{"compound": "Y2FeIn", "space_group": "P4/mmm", "method": "r²SCAN", "total magnetic moment per atom [μ_B/atom]": 0.48}
{"compound": "C4H2O4Pb", "space_group": "P21/c", "method": "r2SCAN+rVV10", "mean atomic volume [Å3/atom]": 11.6, "experiment": "volume 12.17 Å³/atom (293 K, diffraction)"}